DFT results

the yttrium cobalt phosphide Y2Co5P2 in P4/mmm ((001)-plane biaxial strain: -3%) was studied in MGGAC, where its near-Fermi-level density of states (DOS, window half-width ≈ 0.2 eV) equals 0.484 states/eV per atom.
As measured, RbCl (Fm-3m) has a volume of 35.63 Å³/atom (diffraction). Within r²SCAN, rock-salt RbCl in Fm-3m is found to have an average volume per atom of 36.2 Å³/atom.
the strontium iron tantalum oxide Sr2FeTaO6 in P4/mmm ((001)-plane biaxial strain: +1%) was studied in r²SCAN, where its ε_⊥ (normal to the (001) plane) equals -0.734 %.
Within PBEsol+D3(BJ), PbSiN2 in I-42d (constrained to the CaSiN2 lattice) is found to have a theoretical minimum direct band gap of 0.996 eV.
Ba3SSe2 in Immm (+3% [001]/[100] shear strain) was studied in HSE, where its theoretical minimum direct band gap equals 3.098 eV, its reciprocal of the direction-averaged inverse hole effective mass equals 0.525 m0, its strain energy per atom equals 3.624 meV atom⁻¹ and its shear stress σ_s equals 1.099 GPa.
Mo4AlGeC2 in P-6m2 was studied in GGA-PBEsol, where its B_0 equals 213 GPa.
CSe2 in Pa-3 (2 GPa) was studied in MS-PBEl, where its electron effective mass equals 1.51 m0.
Within GGA-PBEsol, MnFe8Ni3 intermetallic in Pmmm (constrained to the MnFe8Pd3 lattice) is found to have a near-Fermi-level density of states (DOS, window half-width ≈ 0.4 eV) of 1.020 states/eV per atom, a spin polarization near the Fermi level of -48.42 % and a largest on-site spin moment of 3.286 μ_B.
Within PET-MAD-S 1.6 (machine-learned potential), La4Cu4O4SSe3 in P4mm (uniaxial strain ε = +1.6% along [110]) is found to have an average volume per atom of 17.8 Å³/atom.
In experiments on MoNi4 (I4/m), the volume is 11.66 Å³/atom (diffraction). MoNi4 in R-3m was studied in EAM (force field), where its average volume per atom equals 12.1 Å³/atom.
Within PET-OMat-S (machine-learned potential), ZrMg2Ga in I4/mmm is found to have a frequency of the lowest Γ-point optical mode (negative values denote imaginary frequencies) of 82.00 cm-1.
Within LDA, BeCu2SiS4 in I-42m is found to have an average volume per atom of 15.8 Å³/atom.